Simulation summary

Crystal  Symmetry  Case  Functional  Average volume per atom [Å^3/atom]  measured
titanium(IV) oxide(B)  C2/m  (001)-plane biaxial strain: +3%  Buckingham (force field)  12.5  unstrained TiO2 (P42/mnm): volume = 10.41 Å³/atom (diffraction)
Pb4As2O  I4/mmm  -  DFT (PBEsol)  25.3  -